First-principles data

When Cd2HgZnS4 in Pm (-3% biaxial strain in the (001) plane) is calculated with Stillinger-Weber (force field), the E(ε) − E(0) is 17.00 meV per atom and the average in-plane stress (tensile positive) is -3.965 GPa.
We ran DFT (r2SCAN) on Sn2Si5C6Ge in R3m (at 7.5 GPa) and found that its theoretical band gap is 0.0 eV.
We ran DFT (r2SCAN) on PdNiGe2 in P21/m (-2.4% uniaxial strain along [001]) and found that its atomic volume is 15 A^3/atom.
We ran DFT (PBEsol) on Ir7NiGe4 in C2/m, monoclinic and found that its mass density is 16.82 g/cm³, its mean NN distance is 2.518 Å, its lattice constant a is 12.01 Å, its unit-cell parameter b is 3.870 Å, its c is 8.323 Å and its conventional-cell β is 120.1 degrees.
We ran GLLB-SC on bromoform (CHBr3) in P63, hexagonal (remark: doubtful: the result may have an error that comes from the set-up or the analysis) and found that its effective mass of electrons is 3.49 m_0.
When Co5Pd2 in C2/m, monoclinic is calculated with SevenNet-0 (machine-learned potential) (remark: without LO-TO splitting), the highest optical phonon frequency at Γ is 221 cm-1.
We ran rVV10 on C7H5Br2NO2 in P-1 and found that its atomic volume is 12 A^3/atom. Experiment gives C7H5Br2NO2 (P-1) a volume of 12.35 Å³/atom (293 K, diffraction).
When Cd5SSeTe3 in R3m is calculated with Stillinger-Weber (force field), the atomic volume is 31 A^3/atom.
When BSb in P42/mnm is calculated with r2SCANh, the theoretical band gap is 1.2 eV.
When Mo3GaC2 in P63/mmc, hexagonal is calculated with DFT (r2SCAN), the mass density is 8.525 g/cm³, the mean NN distance is 2.226 Å, the lattice constant a is 3.067 Å, the c is 18.25 Å and the first-shell ⟨d⟩ at the Mo site is 2.145 Å.
When Fe6Co2MnNi in P4mm is calculated with rVV10 (remark: doubtful: it includes the strain energy of another functional's geometry), the formation energy from the elements is 0.0 eV/atom.
When scheelite lutetium orthovanadate (-2.4% (110) biaxial strain) is calculated with MACE-MPA-0 (machine-learned potential), the atomic volume is 11 A^3/atom. Measurements on unstrained LuVO4 (I41/amd) find a volume of 12.80 Å³/atom (298 K, diffraction).